At the HSE06+D3 level, NS2 [P-1, #2] (at 4.5 GPa) shows an average volume per atom of 15.5 Å^3/atom.
At the MS0 level, HfNi2Ge2 [I4/mmm, #139] shows an average volume per atom of 14.1 Å^3/atom.
At the SevenNet-l3i5 (machine-learned potential) level, IrPt2PdSi4 [Pm] shows an average volume per atom of 15.2 Å^3/atom.
According to r2SCAN, Na6AsPS8 [Pm, #6] (uniaxial strain ε = -2% along [001]) has an average volume per atom of 26.1 Å^3/atom.
According to PBEsol, Mn2Ti [Fd-3m, #227] (up-up-down-down magnetic structure) has an average volume per atom of 12.2 Å^3/atom. Measurements on Mn2Ti (P63/mmc) find a volume of 13.27 Å³/atom (diffraction).
According to PET-OMat-S+D3(BJ) (machine-learned potential), ordered In0.375Ga0.625Se0.625S0.375 [P3m1, #156] (under biaxial strain of -0.75% in the (0001) plane) has an average volume per atom of 24.8 Å^3/atom.
According to SevenNet-0 (machine-learned potential), Be3Hg2Se3Te2 [Cm, #8] (uniaxial strain ε = -2% along [010]) has an average volume per atom of 23.9 Å^3/atom.
According to rVV10, C8H7Cl4N2O2 [P21/m, #11] (at 1.5 GPa) has an average volume per atom of 11.0 Å^3/atom. In experiments on C8H7Cl4N2O2 (P21/m) at ambient pressure, the volume is 11.99 Å³/atom (100 K, diffraction).